Computed values

crystal & space group & system & functional & remark & result & experiment \\
\hline
SnTiO₄ & I4₁/amd & - & DFT (PBE) & - & computed bandgap energy 2.8 eV & - \\
Li₂TaNbO₆ & C2 & [010] axis strained uniaxially by +1% & DFT (PBE) & - & mean atomic volume 13 Å³ per atom & - \\
ordered Al₀.₅Ga₀.₅F₃ & R3̄ & +1.5% (0001) biaxial strain & DFT (PBE) & - & cell length a 5.143 Å; lattice parameter c 12.87 Å; mass density 3.560 g/cm3; avg. NN distance r_NN 1.840 Å; shortest Al nearest-neighbour distance 1.829 Å; first-shell Al bond distance (max.) 1.829 Å & - \\
V2WNb2C5 & R-3m & +1% biaxial strain in the (0001) plane & DFT (PBEsol) & - & mean atomic volume 10 Å³ per atom & - \\
MgY₂NiAu & Cmmm & - & revPBE & - & computed bandgap energy 0.0 eV & - \\
HfMn6Sn6 & P6/mmm & +0.75% biaxial strain in the (0001) plane & WC & - & magnetization M 1.0 μB per atom & - \\
NbO2 & I41/amd & -1% uniaxial strain along [110] & DFT (PBEsol) & - & density of states within about 0.2 eV of the Fermi energy 0.243 states/eV per atom; strain energy 0.924 meV/atom; tension-positive uniaxial stress -2.385 GPa & - \\
In5P4As & Imm2 & - & DFT (PBE) & - & mean atomic volume 27 Å³ per atom & - \\
ZrNbN₂ & P6̄m2 & (0001) biaxial strain, ε_∥ = +1%, ε_⊥ = 0 & WC+SOC & - & density of states within about 0.2 eV of the Fermi energy 0.408 states/eV per atom; Fermi velocity averaged over the Fermi surface 4.146 10⁵ m/s & - \\
Zn₄TeO₇ & F4̄3m & - & MACE-MPA-0 (machine-learned potential) & - & wavenumber of the lowest-lying optical phonon at the Brillouin zone centre (negative if imaginary) 49.23 1/cm & - \\
Hg3ZnSe2TeS & Pm & - & DFT (PBEsol) & - & mean atomic volume 28 Å³ per atom & - \\
CsCrP₂Se₇ & C2 & - & PBE0 & - & magnetization M 0.3 μB per atom & - \\
rutile TiO2 & P42/mnm & on the lattice of MoO2 & DFT (PBE) & - & computed E_g (direct) 1.591 eV & unstrained TiO2 (rutile, P42/mnm): smallest direct gap = 3.2 eV \\
CuIn₂Al₃O₈ & Cm & (001) biaxial strain, ε_∥ = +1.6%, ε_⊥ = 0 & SevenNet-l3i5 (machine-learned potential) & - & strain energy 6.141 meV/atom; mean in-plane stress (negative in compression) 5.253 GPa & - \\
Ti4CN3 & Cmmm & +2.4% uniaxial strain along [001] & DFT (PBE) & - & mean atomic volume 10 Å³ per atom & - \\
Fe3Co2Pd5 & C2/m & -0.8% biaxial strain in the (100) plane & DFT (PBE) & - & cell length a 13.78 Å; cell parameter along the b axis 3.763 Å; lattice parameter c 5.325 Å; mass density 10.04 g/cm3; avg. NN distance r_NN 2.649 Å; shortest Co nearest-neighbour distance 2.651 Å & - \\
Sc₄BN₅ & C2/m & - & HSE03 & - & computed E_g (direct) 1.766 eV & - \\
GaAl₂Sb₃ & Imm2 & - & DFT (PBE) & doubtful: it includes the strain energy of another functional's geometry & ΔE_f -0.2 eV atom⁻¹ & - \\
Ga2Al2B3As7 & I-4m2 & at 2.5 GPa & DFT (PBEsol) & - & ΔV/V -2.553 % & - \\
BaSrTi₂O₆ & P4/mmm & +1% axial strain along [001] at fixed cross-section & rigid-ion Morse (force field) & - & strain energy 0.880 meV/atom; tension-positive uniaxial stress 2.245 GPa & - \\
CoNi₄Si₁₀ & I4/m & +2% (001) biaxial strain & GFN1-xTB (tight binding) & - & strain energy 1.436 meV/atom; mean in-plane stress (negative in compression) 1.002 GPa & - \\
CsBa₂AsBr₂ & P6̄m2 & +0.75% (0001) biaxial strain & DFT (PBE) & - & mean atomic volume 43 Å³ per atom & - \\
TaSi₂C₃ & P3m1 & - & DFT-LDA & - & density of states within about 0.2 eV of the Fermi energy 0.343 states/eV per atom & - \\
ZrV₂ & Fd3̄m & at the lattice parameters of ZrFe₂ & PW91 & - & density of states within about 0.2 eV of the Fermi energy 1.327 states/eV per atom & - \\
ordered In₀.₅Al₀.₅N & P3m1 & +2% (101̄0) biaxial strain & DFT (PBEsol) & - & mean atomic volume 13 Å³ per atom & - \\
ordered InCl₀.₇₅Br₀.₂₅ & P4/mmm & pressure: 1.5 GPa & DFT (PBEsol) & - & mean atomic volume 26 Å³ per atom & - \\
CuIn & P4/mmm & P4/mmm starting geometry & DFT-LDA & doubtful: it includes the strain energy of another functional's geometry & ΔE_f 0.1 eV atom⁻¹ & - \\
MnGeO₃ & R3̄ & at the lattice parameters of MnSnO₃ & DFT (PBEsol) & - & directionally averaged hole effective mass (harmonic mean) 1.907 m0; highest spin moment of any atom 4.444 μB & MnGeO3 (R-3): ordered moment = 4.6 μB (for Mn, at 4.2 K, by neutron diffraction, on a powder) \\
ZrRh₃B₂ & P6/mmm & - & DFT-LDA & - & density of states within about 0.2 eV of the Fermi energy 0.395 states/eV per atom & - \\
TeMoO6 & P4/mmm & at 5 GPa & DFT (PBE) & - & cell length a 5.329 Å; lattice parameter c 3.770 Å; mass density 4.955 g/cm3; avg. NN distance r_NN 1.883 Å; shortest Mo nearest-neighbour distance 1.882 Å; first-shell Mo bond distance (max.) 1.885 Å & - \\
PbHg₅S₂Se₄ & Cm & at the lattice parameters of PbCd₅S₂Se₄ & DFT (PBEsol) & - & avg. NN distance r_NN 2.602 Å; ⟨d⟩ from the Hg site to its 4 NNs 2.617 Å & - \\
NiAg₂Cu₄ & I4mm & (001) biaxial strain, ε_∥ = -4.5%, ε_⊥ = 0 & vdW-DF-C09 & - & density of states within about 0.2 eV of the Fermi energy 0.322 states/eV per atom & - \\